NdZnSbO (P4/nmm): theory against experiment

### Lattice constant c
| source | value | notes |
|---|---|---|
| experiment | 9.45 Å | powder, 293 K, X-ray diffraction |
| experiment | 9.454 Å | ZrCuSiAs type, tetragonal, 300 K, X-ray diffraction |
| DFT (LDA) | 9.326 Å | calculated |

### Lattice constant a
| source | value | notes |
|---|---|---|
| experiment | 4.159 Å | ZrCuSiAs type, tetragonal, 300 K, X-ray diffraction |
| DFT (LDA) | 4.052 Å | calculated |